DFT results

S2 Sn1 (space group No. 227), (001) biaxial strain, ε = +0.75% / GGA-PBE (remark: doubtful) / harmonic mean of the directional hole effective masses: 1.029 mₑ
ordered Sn0.5Si0.25Ge0.25O2 (space group No. 82) / GGA-PBEsol / crystallographic density Dx: 6.395 g/cc / mean distance to the closest neighbouring atom: 1.787 Å / lattice parameter a: 4.757 Å / c: 10.70 Å / average distance from the Sn site to its 8 nearest neighbors: 2.199 Å
corundum-type Ti2O3 (space group No. 167), uniaxially strained by +1% along [0001] / GGA-PBE / calculated bandgap: 0.00 eV; vs experiment: unstrained Ti2O3 (corundum, R-3c): band gap 0.2 eV (optical conductivity)
As3 B1 Ga2 (space group No. 44), (010) biaxial strain, ε = -2% / GGA-PBE / calculated smallest valence-to-conduction band gap at the same k-point: 0.662 eV
InBi (space group P63/mmc) / GGA-PBE (remark: doubtful: it includes the strain energy of another functional's geometry) / structural energy difference relative to the P4/nmm form: 83.96 meV/atom
Fe2 Ni3 Pt3 (space group No. 99) / LAK / D(E) averaged from about 0.2 eV below to about 0.2 eV above EF: 0.555 states/eV per atom / spin polarisation near the Fermi level: -48.12 % / largest atomic spin magnetic moment: 3.444 Bohr magnetons
Be1 Cd4 Se2 Te3 (space group No. 8), uniaxially strained by +2% along [001] / GGA-PBEsol / mean atomic volume: 28.9 A^3/atom
tetragonal BaTiO3 (space group P4mm), +0.5% uniaxial strain along [100] / r²SCAN / energy relative to the unstrained structure: 0.201 meV/atom / applied uniaxial stress (σ > 0 for tension): 1.113 GPa